First-principles data

Within r2SCAN, YbSi (Cmcm, #63) (+3% biaxial strain in the (100) plane) (remark: doubtful) is found to have an avg. Fermi velocity v_F of 4.506 10⁵ m/s.
Within rev-vdW-DF2, AlIn3B2N6 (Cm, #8) is found to have an atomic volume of 12 Å³/atom.
Within GLLB-SC, PbAs2O6 (P-31m) (at 7.5 GPa) is found to have a computed smallest direct gap of 3.904 eV.
Hf3TiGe4 (Cmmm) was studied in PBE, where its computed band gap E_g equals 0.0 eV.
Ti2SeS (P-6m2, #187) was studied in PBEsol, where its cell length a equals 3.278 Å, its lattice parameter c equals 6.603 Å, its crystallographic density D_x equals 5.588 g/cc and its average nearest-neighbor distance equals 2.484 Å.
Within PBE, BaNb2Ta2O11 (R-3m) is found to have a CBM effective mass of 0.89 m_e.
LiRh (P-6m2) was studied in PBEsol, where its atomic volume equals 13 Å³/atom.
InLi2La (Fm-3m, #225) was studied in r2SCAN, where its electronic DOS in a window of about ±0.2 eV centered on the Fermi energy equals 0.234 states/eV per atom and its avg. Fermi velocity v_F equals 4.212 10⁵ m/s.
Within PBE, monoclinic sodium carbonate (-2.4% biaxial strain in the (001) plane) is found to have a cell length a of 8.744 Å, a b-axis length of 5.211 Å, a lattice parameter c of 6.303 Å, a crystallographic density D_x of 2.506 g/cc, an average nearest-neighbor distance of 1.674 Å and a shortest center-to-vertex distance in the Na coordination polyhedron of 2.289 Å. Experimentally, Na2CO3 (C2/m) has a = 8.92, b = 5.245, c = 6.05 Å (single crystal, 295 K, single-crystal X-ray diffraction, on the paper's own axes). Experimentally, unstrained Na2CO3 (C2/m) has a density of 2.53 g/cm³ (293 to 298 K).
SiSn (P63mc, #186) was studied in r2SCAN, where its crystallographic density D_x equals 4.479 g/cc, its average nearest-neighbor distance equals 2.601 Å, its cell length a equals 4.240 Å, its lattice parameter c equals 6.991 Å and its shortest Sn nearest-neighbor distance equals 2.601 Å.
Within rev-vdW-DF2, Ge3Pb5C5Sn3 (P3m1, #156) is found to have an electronic DOS in a window of about ±0.4 eV centered on the Fermi energy of 0.313 states/eV per atom.
Al6CuNiTi2Co2 (Pmm2, #25) was studied in PBE (remark: doubtful: it includes the strain energy of another functional's geometry), where its ΔH_f equals -0.4 eV per atom.